Computed values

Measurements on La2Rh7 (P63/mmc) find a volume of 17.63 Å³/atom (diffraction). When La₂Rh₇ (space group R3̄m) is calculated with r2SCAN meta-GGA, the volume is 17.8 Å3/atom.

When AlAsO4 (P3121) is measured, the volume is 13.66 Å³/atom (diffraction). When AlAsO4 (space group I41md) is calculated with r2SCAN meta-GGA, the volume is 9.0 Å3/atom.

We ran r2SCAN meta-GGA on SrCu₅Ga₂ (space group Immm) and found that its volume is 16.2 Å3/atom.

We ran r2SCAN meta-GGA on VSiP (space group C2/m) and found that its volume is 12.2 Å3/atom.